According to GGA-PBEsol, CsPbClI<sub>2</sub> in Pmmm, orthorhombic has a cell parameter a of 4.548 Å, a length of lattice vector b of 5.544 Å, a lattice constant c of 8.362 Å, a crystallographic density D<sub>x</sub> of 4.957 g/cm^3 and an average nearest-neighbor distance of 3.209 Å.

At the GGA-PBEsol level, MnFe2Ni9 in P4/mmm (-0.8% biaxial strain in the (001) plane) shows a cell parameter a of 3.468 Å, a lattice constant c of 10.58 Å, a crystallographic density D<sub>x</sub> of 9.072 g/cm^3, an average nearest-neighbor distance of 2.451 Å, a min. Mn–1NN distance of 2.452 Å and a longest center-to-vertex distance in the Mn coordination polyhedron of 2.495 Å.

At the GGA-PBEsol level, RbKCu<sub>2</sub>O<sub>4</sub> in Amm2, orthorhombic (-1.6% equibiaxial strain in (001)) shows a cell parameter a of 5.341 Å, a length of lattice vector b of 4.602 Å, a lattice constant c of 11.74 Å, a crystallographic density D<sub>x</sub> of 3.632 g/cm^3, an average nearest-neighbor distance of 2.041 Å and a min. Rb–1NN distance of 2.728 Å.

At the GGA-PBEsol level, CoCu in Pmm2, orthorhombic (-1.5% equibiaxial strain in (001)) shows a cell parameter a of 2.436 Å, a length of lattice vector b of 3.498 Å, a lattice constant c of 7.577 Å, a crystallographic density D<sub>x</sub> of 9.450 g/cm^3, an average nearest-neighbor distance of 2.432 Å and a min. Cu–1NN distance of 2.436 Å.

At the r²SCAN level, potassium nickel trifluoride in P4/mmm, tetragonal (P = 1.5 GPa) shows a cell parameter a of 3.987 Å, a lattice constant c of 3.969 Å, a crystallographic density D<sub>x</sub> of 4.074 g/cm^3, an average nearest-neighbor distance of 2.154 Å and an avg. NN distance at the Ni site (6 neighbors) of 1.991 Å. Experiment gives KNiF3 (perovskite, Pm-3m) at ambient pressure a density of 3.99 g/cm³.

According to GGA-PBE, In<sub>4</sub>Al<sub>4</sub>P<sub>4</sub>Sb<sub>3</sub>As in R3m, rhombohedral (+0.5% equibiaxial strain in (0001)) has a cell parameter a of 8.579 Å, a lattice constant c of 20.74 Å, a crystallographic density D<sub>x</sub> of 4.263 g/cm^3, an average nearest-neighbor distance of 2.496 Å, a min. Sb–1NN distance of 2.645 Å and a longest center-to-vertex distance in the Sb coordination polyhedron of 2.828 Å.

According to r²SCAN, MgCdHg<sub>2</sub>Te<sub>4</sub> in Pmm2, orthorhombic (+0.75% [001] uniaxial strain) has a cell parameter a of 4.627 Å, a length of lattice vector b of 9.244 Å, a lattice constant c of 6.556 Å, a crystallographic density D<sub>x</sub> of 6.207 g/cm^3, an average nearest-neighbor distance of 2.820 Å and a min. Hg–1NN distance of 2.846 Å.

According to GGA-PBEsol, beta-germanium nitride in P6<sub>3</sub>/m, hexagonal has a cell parameter a of 8.051 Å, a lattice constant c of 3.082 Å, a crystallographic density D<sub>x</sub> of 5.258 g/cm^3, an average nearest-neighbor distance of 1.836 Å, a min. N–1NN distance of 1.834 Å and a longest center-to-vertex distance in the N coordination polyhedron of 1.848 Å. Experimentally, it has a = 8.038, c = 3.074 Å (β). Experimentally, Ge3N4 (phase not stated) has a density of 5.25 g/cm³ (300 K).

According to GGA-PBEsol, chalcopyrite BeGeP<sub>2</sub> (+3% [001] uniaxial strain) has a cell parameter a of 5.135 Å, a lattice constant c of 10.70 Å, a crystallographic density D<sub>x</sub> of 3.379 g/cm^3, an average nearest-neighbor distance of 2.216 Å, a min. Ge–1NN distance of 2.344 Å and a longest center-to-vertex distance in the Ge coordination polyhedron of 2.344 Å.

According to GGA-PBE, WC-type vanadium nitride has a cell parameter a of 2.742 Å, a lattice constant c of 2.648 Å, a crystallographic density D<sub>x</sub> of 6.254 g/cm^3 and an average nearest-neighbor distance of 2.064 Å. In the lab, VN (B1 rock-salt, Fm-3m) shows a density of 6.04 g/cm³ (directly measured, not X-ray).

According to GGA-PBE, Cu<sub>2</sub>InScO<sub>4</sub> in P-3m1, trigonal (-0.75% equibiaxial strain in (11-20)) has a cell parameter a of 3.289 Å, a lattice constant c of 11.50 Å, a crystallographic density D<sub>x</sub> of 5.370 g/cm^3, an average nearest-neighbor distance of 1.916 Å, a min. Cu–1NN distance of 1.829 Å and a longest center-to-vertex distance in the Cu coordination polyhedron of 1.847 Å.

According to GGA-PBEsol, Bi<sub>2</sub>FeAlO<sub>6</sub> in P4/mmm, tetragonal (P = 4.5 GPa) has a cell parameter a of 3.733 Å, a lattice constant c of 7.529 Å, a crystallographic density D<sub>x</sub> of 9.446 g/cm^3, an average nearest-neighbor distance of 2.022 Å, a min. O–1NN distance of 1.866 Å and a longest center-to-vertex distance in the O coordination polyhedron of 1.894 Å.

At the GGA-PBEsol level, Co<sub>2</sub>ZrSi<sub>2</sub> in I4/mmm, tetragonal (-1.5% [001] uniaxial strain) shows a cell parameter a of 3.726 Å, a lattice constant c of 9.463 Å, a crystallographic density D<sub>x</sub> of 6.705 g/cm^3, an average nearest-neighbor distance of 2.352 Å, a min. Zr–1NN distance of 2.878 Å and a longest center-to-vertex distance in the Zr coordination polyhedron of 3.011 Å.

At the GGA-PBEsol level, Ge<sub>5</sub>Si<sub>7</sub> in Cm, monoclinic (+0.5% equibiaxial strain in (001)) shows a cell parameter a of 20.34 Å, a length of lattice vector b of 3.942 Å, a lattice constant c of 6.761 Å, a crystallographic density D<sub>x</sub> of 3.626 g/cm^3, an average nearest-neighbor distance of 2.382 Å and a min. Ge–1NN distance of 2.399 Å.

According to PBE+D3(BJ), InBi3Te3 in R3m has a cell parameter a of 4.310 Å, a lattice constant c of 41.94 Å, a crystallographic density D<sub>x</sub> of 8.302 g/cm^3, an average nearest-neighbor distance of 3.097 Å, a min. In–1NN distance of 3.010 Å and a longest center-to-vertex distance in the In coordination polyhedron of 3.221 Å.

At the GGA-PBEsol level, Hg<sub>2</sub>Mg<sub>3</sub>S<sub>4</sub>Se in R3m, rhombohedral (+2% equibiaxial strain in (0001)) shows a cell parameter a of 4.198 Å, a lattice constant c of 48.83 Å, a crystallographic density D<sub>x</sub> of 4.554 g/cm^3, an average nearest-neighbor distance of 2.508 Å, a min. Hg–1NN distance of 2.555 Å and a longest center-to-vertex distance in the Hg coordination polyhedron of 2.614 Å.

According to GGA-PBE, TaSbO<sub>5</sub> in I4mm, tetragonal (P = 10 GPa) has a cell parameter a of 5.282 Å, a lattice constant c of 8.697 Å, a crystallographic density D<sub>x</sub> of 5.237 g/cm^3, an average nearest-neighbor distance of 1.865 Å, a min. Ta–1NN distance of 1.815 Å and a longest center-to-vertex distance in the Ta coordination polyhedron of 1.908 Å.

According to PBE+D3(BJ), Sn<sub>3</sub>S<sub>5</sub>Se in P3m1, trigonal (-1.5% equibiaxial strain in (0001)) has a cell parameter a of 3.640 Å, a lattice constant c of 17.74 Å, a crystallographic density D<sub>x</sub> of 4.855 g/cm^3, an average nearest-neighbor distance of 2.587 Å, a min. S–1NN distance of 2.574 Å and a longest center-to-vertex distance in the S coordination polyhedron of 2.579 Å.

At the PBE+D3(BJ) level, Ta2WMoSe8 in Pmm2 (+2.4% biaxial strain in the (010) plane) shows a cell parameter a of 3.432 Å, a length of lattice vector b of 12.50 Å, a lattice constant c of 5.954 Å, a crystallographic density D<sub>x</sub> of 8.279 g/cm^3, an average nearest-neighbor distance of 2.567 Å and a min. Ta–1NN distance of 2.587 Å.

According to PBE+D3(BJ), alpha-MgCl2 in R-3m (+2.4% biaxial strain in the (0001) plane) has a cell parameter a of 3.704 Å, a lattice constant c of 17.30 Å, a crystallographic density D<sub>x</sub> of 2.308 g/cm^3, an average nearest-neighbor distance of 2.525 Å, a min. Mg–1NN distance of 2.525 Å and a longest center-to-vertex distance in the Mg coordination polyhedron of 2.525 Å. Experimentally, unstrained MgCl2 (R-3m) has a = 3.632, c = 17.795 Å. Experimentally, unstrained MgCl2 (hexagonal, R-3m) has a density of 2320 kg/m³, or 2.32 g/cm³ (298 K).

At the r²SCAN level, ZrW<sub>2</sub>N<sub>3</sub> in I4/mmm, tetragonal shows a cell parameter a of 3.118 Å, a lattice constant c of 13.23 Å, a crystallographic density D<sub>x</sub> of 12.94 g/cm^3 and an average nearest-neighbor distance of 2.139 Å.

According to GGA-PBE, InAl<sub>5</sub>P<sub>3</sub>As<sub>3</sub> in Cm, monoclinic has a cell parameter a of 20.90 Å, a length of lattice vector b of 4.020 Å, a lattice constant c of 6.971 Å, a crystallographic density D<sub>x</sub> of 3.410 g/cm^3, an average nearest-neighbor distance of 2.426 Å and a conventional unit cell angle β of 109.4 degrees.

According to GGA-PBEsol, AgPb3 in I4/mmm has a cell parameter a of 4.724 Å, a lattice constant c of 9.532 Å, a crystallographic density D<sub>x</sub> of 11.39 g/cm^3, an average nearest-neighbor distance of 3.341 Å, a min. Ag–1NN distance of 3.341 Å and a longest center-to-vertex distance in the Ag coordination polyhedron of 3.355 Å.

According to r²SCAN, CuGaW2O8 in C2/c has a cell parameter a of 9.225 Å, a length of lattice vector b of 11.37 Å, a lattice constant c of 4.935 Å, a crystallographic density D<sub>x</sub> of 8.071 g/cm^3, an average nearest-neighbor distance of 1.884 Å and a conventional unit cell angle β of 90.67 degrees.

According to GGA-PBEsol, Sn7Si9 in R3m (-4.5% biaxial strain in the (0001) plane) has a cell parameter a of 3.992 Å, a lattice constant c of 84.81 Å, a crystallographic density D<sub>x</sub> of 4.612 g/cm^3, an average nearest-neighbor distance of 2.452 Å, a min. Sn–1NN distance of 2.513 Å and a longest center-to-vertex distance in the Sn coordination polyhedron of 2.805 Å.

At the r²SCAN level, MgCo<sub>6</sub>Ge<sub>6</sub> in P6/mmm, hexagonal (+1.2% [11-20] uniaxial strain) shows a cell parameter a of 5.021 Å, a lattice constant c of 7.595 Å, a crystallographic density D<sub>x</sub> of 8.087 g/cm^3, an average nearest-neighbor distance of 2.415 Å, a min. Mg–1NN distance of 2.561 Å and a longest center-to-vertex distance in the Mg coordination polyhedron of 3.174 Å. Experiment gives unstrained MgCo6Ge6 (P6/mmm) a = 5.071, c = 7.745 Å (diffraction).

According to GGA-PBEsol, HfSnGe<sub>2</sub>O<sub>8</sub> in Cmm2, orthorhombic (+2.4% equibiaxial strain in (010)) has a cell parameter a of 6.655 Å, a length of lattice vector b of 6.492 Å, a lattice constant c of 6.271 Å, a crystallographic density D<sub>x</sub> of 6.993 g/cm^3, an average nearest-neighbor distance of 1.958 Å and a min. O–1NN distance of 1.915 Å.

According to GGA-PBEsol, ordered In<sub>0.5</sub>Ga<sub>0.5</sub>Te in I4/mcm, tetragonal has a cell parameter a of 8.021 Å, a lattice constant c of 6.989 Å, a crystallographic density D<sub>x</sub> of 6.497 g/cm^3 and an average nearest-neighbor distance of 2.962 Å.

At the r²SCAN level, ordered Sn<sub>0.5</sub>Si<sub>0.5</sub>O<sub>2</sub> in Cmmm, orthorhombic shows a cell parameter a of 6.250 Å, a length of lattice vector b of 6.422 Å, a lattice constant c of 2.945 Å, a crystallographic density D<sub>x</sub> of 5.923 g/cm^3, an average nearest-neighbor distance of 1.833 Å and a min. Sn–1NN distance of 2.012 Å.

At the GGA-PBEsol level, ordered CoGe<sub>0.4</sub>Si<sub>0.6</sub> in P4/mmm, tetragonal shows a cell parameter a of 2.750 Å, a lattice constant c of 14.61 Å, a crystallographic density D<sub>x</sub> of 7.879 g/cm^3 and an average nearest-neighbor distance of 2.396 Å.

At the GGA-PBE level, TaNbN2 in Imm2 (+2% uniaxial strain along [001]) shows a cell parameter a of 2.937 Å, a length of lattice vector b of 5.761 Å, a lattice constant c of 5.216 Å, a crystallographic density D<sub>x</sub> of 11.36 g/cm^3, an average nearest-neighbor distance of 2.233 Å and a min. Nb–1NN distance of 2.236 Å.

At the GGA-PBE level, GdCo<sub>2</sub>Si<sub>2</sub> in I4/mmm, tetragonal shows a cell parameter a of 3.895 Å, a lattice constant c of 9.809 Å, a crystallographic density D<sub>x</sub> of 7.394 g/cm^3, an average nearest-neighbor distance of 2.429 Å, a min. Gd–1NN distance of 3.032 Å and a longest center-to-vertex distance in the Gd coordination polyhedron of 3.131 Å. When it is measured, a = 3.911, c = 9.803 Å (tetragonal ThCr2Si2 type, powder X-ray diffraction).